Benchmark for CaNi2Zn3 (P6/mmm)

Lattice constant a
- calculated, DFT (r2SCAN): 8.913 Å
- calculated, DFT (PBE): 9.035 Å
- experiment: 8.981 Å (single crystal, 298 K, single-crystal X-ray diffraction)

Lattice constant c
- calculated, DFT (PBE): 4.053 Å
- calculated, DFT (r2SCAN): 4.001 Å
- experiment: 4.066 Å (single crystal, 298 K, single-crystal X-ray diffraction)